First-principles data

When TiSi2O6 in C2 is calculated with HSE, the calculated E_g is 6.08 eV.
When MoNb4C2N3 in R-3m (at 5 GPa) is calculated with PET-OMat-S (machine-learned potential), the cell volume per atom is 10.8 Å³ per atom.
We ran HSE06@PBE on wolframite-type indium orthotantalate and found that its calculated minimum direct energy gap is 5.638 eV.
When WNbAlN3 in P-62m is calculated with vdW-DF-cx, the near-Fermi-level density of states (DOS, window half-width ≈ 0.4 eV) is 0.281 states/eV per atom.
We ran GGA-PBEsol on ordered W0.5Mo0.5O3 in #4 (remark: doubtful) and found that its hole effective mass (harmonic mean over directions) is 1.714 mₑ.
We ran GGA-PBEsol on Na2PtO2 in Immm (+1.2% biaxial strain in the (001) plane) and found that its conduction-band effective mass is 0.88 mₑ.
We ran HSE on the lutetium yttrium oxide LuYO3 in #156 (biaxial ε_∥ = +1%, (0001) plane) and found that its calculated E_g is 5.88 eV.
We ran GGA-PBEsol on a 2D slab of indium(II) selenide and found that its unit cell dimension a is 3.991 Å, its mean NN distance is 2.639 Å and its distance between the outermost atomic planes is 5.343 Å.
We ran PBE+D3(BJ) on Hg3S2Se in #119 (remark: doubtful) and found that its shear modulus (VRH average) is 11.92 GPa, its modulus of elasticity (Hill average) is 33.28 GPa, its C11 is 76.37 GPa, its C12 is 35.49 GPa, its C13 is 49.17 GPa and its C33 is 61.47 GPa.
We ran GGA-PBE on the hafnium tin oxide HfSnO4 in #14 and found that its shortest distance between tin and a neighbouring atom is 2.083 Å.
When ordered Cs0.75Rb1.25O in #160 is calculated with SevenNet-0 (machine-learned potential) (remark: doubtful: it relaxed to a cell whose proportions differ from the given one's by over 8%), the formation energy is -0.99 eV atom⁻¹.
When ScBP2 in #8 is calculated with GGA-PBE, the near-Fermi-level density of states (DOS, window half-width ≈ 0.4 eV) is 0.224 states/eV per atom.
We ran GGA-PBE on rhombohedral KNbO3 in R3m and found that its conduction-band effective mass is 0.93 mₑ.
When a sheet of As2Se3 (on the lattice of As2S3) is calculated with PBEsol+D3, the ionization potential is 4.94 eV.
We ran GGA-PBEsol on Bi2FeAlO6 in R3 (+1.5% uniaxial strain along [0001]) (remark: not the ground state) and found that its average Poisson strain is -0.217 %.
We ran PET-MAD-S 1.6 (machine-learned potential) on Ru3Ga4 in C2/m (-0.5% biaxial strain in the (100) plane) and found that its cell volume per atom is 16.2 Å³ per atom.
When Sn3S5Se in P3m1 (at 1.5 GPa) is calculated with GW (G0W0 from PBE), the calculated minimum direct energy gap is 1.850 eV.
When ordered MoS0.5SeTe0.5 in #156 (biaxial ε_∥ = +1.5%, (0001) plane) is calculated with HSE06@PBE, the calculated E_g is 0.78 eV.
When B1 lanthanum monophosphide is calculated with GGA-PBE, the incompressibility is 74 GPa. In the lab, it shows a bulk modulus of 67 GPa.
We ran TPSS on dirubidium trisulfide in #36 and found that its calculated minimum direct energy gap is 1.651 eV.
We ran GGA-PBEsol on the magnesium nickel oxide Mg2Ni3O8 in #186 and found that its cell volume per atom is 9.7 Å³ per atom.
When orthorhombic palladium monogermanide is calculated with r²SCAN (remark: doubtful: it includes the strain energy of another functional's geometry), the formation energy is -0.43 eV atom⁻¹.
When In2O3 in Pbcn is calculated with r²SCAN, the ρ is 7.427 g/cm^3, the mean NN distance is 2.146 Å, the unit cell dimension a is 7.991 Å, the unit-cell edge length b is 5.527 Å, the unit-cell edge length c is 5.622 Å and the shortest distance between indium and a neighbouring atom is 2.139 Å. Experimentally, it has a = 7.929, b = 5.482, c = 5.59 Å (powder, on the paper's own axes). Experimentally, In2O3 (bixbyite, Ia-3) has a density of 7.12 g/cm³ (theoretical density from X-ray cell).
We ran PBE+D3(BJ) on cubic lead difluoride (under 2.5 GPa) and found that its cell volume per atom is 17.1 Å³ per atom. As measured, PbF2 (Fm-3m) at ambient pressure has a volume of 18.02 Å³/atom (diffraction).